DFT results

| Formula | Space group | System | Method | Result | experiment |
|---|---|---|---|---|---|
| ReBaO$_{3}$Cl$_{3}$ | R3 | - | r²SCAN+rVV10 | atomic volume 22.6 A^3/atom | - |
| stolzite (lead(II) tungstate) | - | - | an optimally tuned hybrid (PBE-based) | tuned SR EXX fraction 22.4 %; Wannier spread Ω of the orbital used for tuning 1.15 Å² | - |
| sodium trifluoromanganate (NaMnF$_{3}$) | R3 | - | r²SCAN | cohesion energy 4.29 eV per atom | - |
| Co$_{4}$Fe$_{8}$Y | I4/mmm | - | r²SCAN | highest magnetic moment on any atom 2.92 Bohr magnetons; saturation magnetisation μ_0M_s 1.98 T; Fermi-level spin polarization magnitude 53 %; min(E$_{non}$-FM) − E$_{FM}$ 242 meV per magnetic atom | - |
| C1b NiMnSb | - | - | GGA-PBE | atomic volume 17.2 A^3/atom | volume 17.35 Å³/atom (diffraction) |
| RuLiO$_{3}$ | R3c | - | r²SCAN+rVV10 | ρ$_{calc}$ 5.44 g/cm³; decomposition energy (negative if stable) -14 meV per atom; cohesion energy 4.88 eV per atom | - |
| antiperovskite BiCa$_{3}$N | Pm$\bar{3}$m | - | HSE | net magnetization 0.00 μB/atom | - |
| lithium orthotitanate (Li$_{4}$TiO$_{4}$) | P$\bar{4}$3m | - | r²SCAN | ΔE$_{f}$ -2.50 eV per atom | - |
| Rh$_{2}$ThB$_{2}$ | Fddd | - | r²SCAN | rigidity modulus 41 GPa; Young modulus 116 GPa | - |
| cobalt(III) fluoride (CoF$_{3}$) | P1 | - | r²SCAN+U | atomic volume 14.7 A^3/atom | CoF3 (R-3c): volume 12.09 Å³/atom (diffraction) |
| AlMoO4 | Cmmm | - | r²SCAN+U | ρ$_{calc}$ 5.17 g/cm³ | - |
| MnVP | Pnma | transition: Néel | PBE disordered spins, mean field | Néel temperature in the mean-field approximation from disordered local moments 523 K | - |
| PbRhLa | P$\bar{6}$2m | - | GGA-PBE | ΔE$_{f}$ -0.66 eV per atom | - |
| scheelite lithium yttrium fluoride | - | - | r²SCAN0 | atomic volume 11.7 A^3/atom | volume 11.93 Å³/atom (diffraction) |
| MgF2 | Fd-3m | - | r²SCAN+U | atomic volume 26.5 A^3/atom | MgF2 (P42/mnm): volume 10.73 Å³/atom (diffraction) |
| Ca2B2O5 | P-1 | - | HSE | calculated E$_{g}$ (direct) 6.50 eV | - |